First-principles data

Formula & Symmetry & Theory & Remark & Result & experimental value \\
\hline
2H-barium cobaltite & - & r²SCAN & the magnetic order is undecided & max. atomic moment 0.77 μ_B; magnetic polarization J 0.18 T; abs(P(E$_{F}$)) 100 %; energy gain of the FM state over the most stable alternative spin configuration 3.1 meV per magnetic atom & ordered moment 0.53 μB (hexagonal, chains of face-sharing CoO6 octahedra, for Co, neutron powder diffraction) \\
orthorhombic manganese trifluoride & C222$_{1}$, orthorhombic & r2SCAN+U & - & max. atomic moment 3.31 μ_B; magnetic polarization J 0.99 T; energy gain of the FM state over the most stable alternative spin configuration 6 meV per magnetic atom & MnF3 (monoclinic, C2/c): ordered moment 4 μB (for Mn, 4.2 K) \\